formula	space group	method	atomic volume [Å3/atom]	lab value
O₄S₃Tb₄	Amm2, orthorhombic	r2SCANh	17.0	-
Al₂Co₃Hf	P-3m1, trigonal	r²SCAN	13.0	-
Cu₃GePt₄	I4/mmm, tetragonal	r²SCAN	13.7	-
Zn5Te4Se	R3m	r²SCAN	27.4	-
MgO₄SnZn	P4₁22, tetragonal	r2SCAN+rVV10	11.4	-
HfSBr	R3m	LDA	21.7	-
Mg₂Pt	I4/mcm, tetragonal	r²SCAN	18.8	-
CSc₂	P-3m1, trigonal	rev-vdW-DF2	17.7	-
MgAg2Cd	Fm-3m	r²SCAN	18.3	volume = 18.29 Å³/atom (diffraction)
Cu₂O₃Sn	Cmc2₁, orthorhombic	r²SCAN	13.9	-
stannite Cu₂SiTe₄Zn	I-42m, tetragonal	r²SCAN	26.6	-
D022 Al₃Hf	-	r²SCAN	17.0	-
Cl₂Tl	I4₁/a, tetragonal	HSEsol	30.9	-
CuGaO₃SSr₂	P4/nmm, tetragonal	r2SCAN+rVV10	14.5	-
Br₅K₂Mn	Cmcm, orthorhombic	r2SCAN+rVV10	32.0	-
LuNa₃O₈P₂	Pnnm, orthorhombic	r2SCAN0	11.9	-